Compound & Symmetry & Case & Theory & Remark & Average volume per atom [Å³ per atom] & expt. \\
\hline
tetragonal magnesium selenide (MgSe) & P4$_2$/mnm, #136 & - & DFT (LDA) & - & 26.5 & - \\
Mg3HfZr5N3 & Cm & - & DFT (r2SCAN) & - & 17.9 & - \\
Si5C & I-4m2 & - & DFT-PBEsol & - & 16.3 & - \\
hexagonal BaZnOTe & P6$_3$mc, #186 & - & DFT-PBEsol & - & 25.1 & - \\
W3NbC4 & P-6m2 & - & revTPSS & - & 10.6 & - \\
hexagonal TiNiSi & P6$_3$mc, #186 & - & DFT (LDA) & - & 12.7 & TiNiSi (Pnma): volume 13.19 Å³/atom (diffraction) \\
SrSnO3 & Imma & - & vdW-DF-cx & - & 13.7 & SrSnO3 (Pnma): volume 13.07 Å³/atom (diffraction) \\
GdCuMnGe2 & I-4m2 & -2.4% biaxial strain in the (100) plane & DFT (r2SCAN) & - & 17.1 & - \\
rhombohedral VB$_3$ & R$\bar{3}$m, #166 & - & DFT (r2SCAN) & - & 8.4 & - \\
trigonal CaYZn$_2$Ge$_2$ & P$\bar{3}$m1, #164 & - & hybrid DFT (HSE06) & - & 21.2 & - \\
hexagonal Ti$_2$RhPtPb$_2$ & P$\bar{6}$m2, #187 & - & OFR2 & - & 17.8 & - \\
cubic Sr$_6$AlFeO$_2$ & Fm$\bar{3}$m, #225 & ε_[111] = -0.5%, uniaxial & MACE-MPA-0 (machine-learned potential) & - & 28.2 & - \\
orthorhombic NbVMo$_2$ & Imm2, #44 & - & hybrid DFT (HSE06) & - & 15.4 & - \\
cubic Ir$_3$RhIn$_4$ & Im$\bar{3}$m, #229 & - & r2SCAN+SOC & - & 16.7 & - \\
monoclinic Mo$_3$Si$_4$Ge$_2$ & C2, #5 & - & DFT-PBEsol & - & 13.8 & - \\
NbNi3 & Pmmn & +1.6% biaxial strain in the (010) plane & DFT-PBEsol & - & 12.1 & unstrained NbNi3 (Pmmn): volume 12.32 Å³/atom (diffraction) \\
H3OCl & R3m & - & r2SCAN+rVV10 & doubtful: it relaxed to a cell whose proportions differ from the given one's by over 8% & 10.6 & - \\
trigonal Hf$_2$Sn$_2$O & P$\bar{3}$m1, #164 & - & HISS & - & 19.8 & - \\
orthorhombic Cu$_2$SnSTe$_2$ & Cmc2$_1$, #36 & - & DFT-PBEsol & - & 25.0 & - \\
rhombohedral Sn$_5$Ge$_3$Si$_2$ & R3m, #160 & - & GFN1-xTB (tight binding) & - & 28.3 & - \\
rhombohedral SrZnAsI & R$\bar{3}$m, #166 & - & rVV10 & - & 30.5 & - \\
layered LiMoO2 & R-3m & - & DFT (r2SCAN) & - & 8.9 & - \\
cubic V$_6$ZnAu & Pm$\bar{3}$, #200 & - & DFT (r2SCAN) & - & 13.8 & - \\
tetragonal CaMgIn & P4/nmm, #129 & P = 1 GPa & hybrid DFT (HSE06) & - & 27.5 & - \\
trigonal Hf$_3$TiBi$_2$P$_2$ & P3m1, #156 & - & hybrid DFT (HSE06) & - & 20.5 & - \\
orthorhombic TaAu & Cmme, #67 & P = 20 GPa & DFT (LDA) & - & 15.7 & - \\
tetragonal Cd$_3$WN$_4$ & I$\bar{4}$2m, #121 & - & PET-OMAD-S (machine-learned potential) & - & 15.0 & - \\
hexagonal hafnium monosulfide (HfS) & P6$_3$mc, #186 & - & MACE-MPA-0 (machine-learned potential) & - & 21.0 & - \\
cubic Mg$_2$PdAg & Fm$\bar{3}$m, #225 & - & DFT (r2SCAN) & - & 16.8 & - \\
Mg3ZnO4 & P-43m & - & DFT-PBEsol & - & 11.9 & - \\
monoclinic Mg$_2$ZnC$_3$N$_6$ & C2/m, #12 & - & HSEsol & - & 10.6 & - \\
tetragonal zinc indium selenide (ZnIn$_2$Se$_4$) & P$\bar{4}$2m, #111 & biaxial ε$_∥$ = +1%, (001) plane & DFT (r2SCAN) & - & 27.6 & unstrained ZnIn2Se4 (I-4): volume 26.60 Å³/atom (diffraction) \\